Simulation summary

r2SCAN+rVV10 predicts that the (130) surface of Sc4GaS2 [Cmcm] has a γ_surf of 1.12 J m-2. In the lab, K2Ag2GeS4 (C2/c) shows a volume of 24.66 Å³/atom (diffraction). r2SCAN meta-GGA predicts that orthorhombic K2Ag2GeS4 [Fddd] has a mean atomic volume of 25.0 Å³/atom. the study of a molecule's splitting in DFT (RPBE, on a path from the gas that only a learned potential relaxed) predicts that a (110)-oriented surface of tetragonal HfCu [P4/nmm] (remark: on (110)) has an E_a(O2(g) dissociative adsorption, RPBE) of 0.00 eV. r2SCAN meta-GGA predicts that cubic Ti2TcAl [Fm-3m] has a volumetric mass density of 5.97 g/cm3, a signed distance to the hull of all other phases (positive above) of 58 meV atom⁻¹, a cohesive energy E_c of 5.32 eV atom⁻¹ and a density of states at the Fermi energy of 0.35 per eV per atom. r2SCAN+rVV10 predicts that orthorhombic K3TaTe2Se2 [Pnma] has a shear modulus of 5 GPa and a Young modulus of 13 GPa. r2SCAN meta-GGA predicts that tetragonal Zn4TeSe3 [I-42m] has a formation energy of -0.77 eV atom⁻¹. BEEF-vdW, on RPBE's structures predicts that a (001)-oriented surface of tetragonal Pt2Ge [I4/mmm] has a CO adsorption energy (BEEF-vdW) of -0.99 eV. r2SCAN meta-GGA gives monoclinic Pd48BP15 [Cm] a magnetic moment of 0.00 Bohr magnetons per atom. the study of doping limits (r2SCAN+rVV10, against HSE06's band edges) gives orthorhombic lead cyanamide [Pnma] an n-type doping limit below the conduction band minimum of 0.31 eV and a p-type doping limit above the VBM of 0.81 eV. r2SCAN meta-GGA predicts that tetragonal TiNb2N [P4/nmm] has a volumetric mass density of 7.31 g/cm3, a signed distance to the hull of all other phases (positive above) of 127 meV atom⁻¹, a cohesive energy E_c of 6.44 eV atom⁻¹ and a density of states at the Fermi energy of 0.61 per eV per atom. r2SCAN meta-GGA gives Ca2Ni7AlP3 [I-4m2] a magnetic moment of 0.00 Bohr magnetons per atom. r2SCAN meta-GGA predicts that a (001)-oriented surface of tetragonal Hf2ZnSb3 [P-4m2] has a work function Φ of 4.61 eV.